With r2SCANh, we obtain for A15 V3Si in Pm-3n a spin moment of V of 0.23 μB. With BLYP, we obtain for phenakite (beryllium orthosilicate) an elastic constant C33 of 366 GPa, an elastic constant C44 of 88.6 GPa and an elastic constant C66 of 91.9 GPa. In experiments on Be2SiO4 (R-3), the C33 is 391 GPa (phenacite, single crystal, 298 K) and the C44 is 91.4 GPa. With r²SCAN, we obtain for zinc tantalate in P4_2/mnm, tetragonal (geometry optimized at the r²SCAN+rVV10 level) (remark: of the electrons alone, at long wavelengths) a refractive index of 2.26 and a birefringence of 0.0793. With r2SCAN0, we obtain for CdCl2-type NiI2 in R-3m a computed least direct gap of 3.98 eV. Measurements on NiI2 (P-3m1) find a band gap of 1.76 eV (film, 2 layers, 2 K, scanning tunnelling spectroscopy). With optB86b-vdW, we obtain for paramelaconite (Cu4O3) a lattice constant a of 5.850 Å and a lattice constant c of 9.869 Å. As measured, Cu4O3 (I41/amd) has a = 5.837, c = 9.932 Å (diffraction). Calculations on tetraboron carbide in Cm, monoclinic (geometry: r2SCAN) with LC-ωPBE yield a computed band gap of 8.55 eV. Experiment gives B4C (rhombohedral, R-3m) a band gap of 2.1 eV (298 K, listed as direct). Calculations on CsSbSe2 in P2_1/c, monoclinic (geometry optimized at the r²SCAN+rVV10 level) with HSE06 with spin-orbit coupling yield a computed band gap of 1.89 eV. Calculations on cubic perovskite barium iridium trioxide with revPBE yield a formation energy of -1.30 eV per atom.